Compound; Symmetry; System; Method; Remark; Top optical phonon [cm-1]; observed
LiI; Fm-3m, cubic; -; DFT-PBEsol; without LO-TO splitting; 161; LiI (Fm-3m): highest zone-centre phonon = 144 cm⁻¹ (film, far-infrared transmission)
GeSi7; P3m1; -; DFT-PBEsol; without LO-TO splitting; 497; -
CaCdC2O6; R-3; -; DFT-PBEsol; without LO-TO splitting; 1410; -
KSe3Br; R3m, rhombohedral; -; DFT-PBEsol; without LO-TO splitting; 289; -
SnB3; R-3m; -; DFT-PBEsol; without LO-TO splitting; 795; -
BePbSnSe3; P3m1; -; DFT-PBEsol; without LO-TO splitting; 452; -
TaBe2; Fd-3m; -; PET-MAD-S 1.6 (machine-learned potential); without LO-TO splitting; 616; -
MgCN2; R-3m; -; DFT (LDA); without LO-TO splitting; 2184; -
LuPO3; R-3c, rhombohedral; -; DFT-PBEsol; without LO-TO splitting; 498; -
zinc blende CdSe; -; -; DFT-PBEsol; without LO-TO splitting; 168; zone-centre TO phonon = 169 cm⁻¹ (zincblende, 300 K)
2H-AlN; -; at 4 gigapascals; DFT-PBEsol; without LO-TO splitting; 733; AlN (F-43m): highest zone-centre phonon = 646 cm⁻¹ (film, infrared spectroscopic ellipsometry)
zinc-blende BeS; F-43m; +1.6% uniaxial strain along [111]; DFT-PBEsol; without LO-TO splitting; 574; -